Simulation summary

hybrid DFT (HSE06) run on SrAgSbS3 (P2_1/m, No. 11) finished: calculated least direct gap = 1.54 eV, calculated band gap with spin-orbit coupling = 1.41 eV, calculated least direct gap with spin-orbit coupling = 1.46 eV
hybrid DFT (HSE06) run on rhabdophane-type YPO4 finished: calculated least direct gap = 7.26 eV, calculated band gap with spin-orbit coupling = 7.26 eV; vs lab value: YPO4 (I41/amd): band gap 8.1 eV, optical gap 8.55 eV (powder, 7 K, exciton peak in VUV luminescence excitation spectrum)
r²SCAN+U run on Cu3Cr4(PO4)6 (P-1, No. 2) finished: calculated least direct gap = 1.03 eV
hybrid DFT (HSE06) run on In2SnTe4 (I-4, No. 82) finished: calculated least direct gap = 1.19 eV, calculated band gap with spin-orbit coupling = 0.67 eV, calculated least direct gap with spin-orbit coupling = 1.11 eV
r²SCAN+U run on trirutile LiNiFeF6 (P4_2nm, No. 102) finished: calculated least direct gap = 3.56 eV
hybrid DFT (HSE06) run on SnWF6 (C2/c, No. 15) finished: calculated least direct gap = 2.07 eV
hybrid DFT (HSE06) run on SrTb2Fe2O7 (P42/mnm) (remark: 4f levels left out) finished: calculated least direct gap = 3.96 eV
hybrid DFT (HSE06) run on C21H12OS2 (P2/c) finished: calculated least direct gap = 1.52 eV, calculated band gap with spin-orbit coupling = 1.45 eV
hybrid DFT (HSE06) run on CsSmSe2 (R-3m, No. 166) (remark: 4f levels left out) finished: calculated least direct gap = 3.22 eV
DFT (r2SCAN) run on RbLiNbF6 (P-31c, No. 163) finished: calculated least direct gap = 0.89 eV
hybrid DFT (HSE06) run on FePtSbO6 (P-31c, No. 163) finished: calculated least direct gap = 2.74 eV, calculated band gap with spin-orbit coupling = 2.67 eV
hybrid DFT (HSE06) run on KMgTiBr6 (Cc) finished: calculated least direct gap = 2.65 eV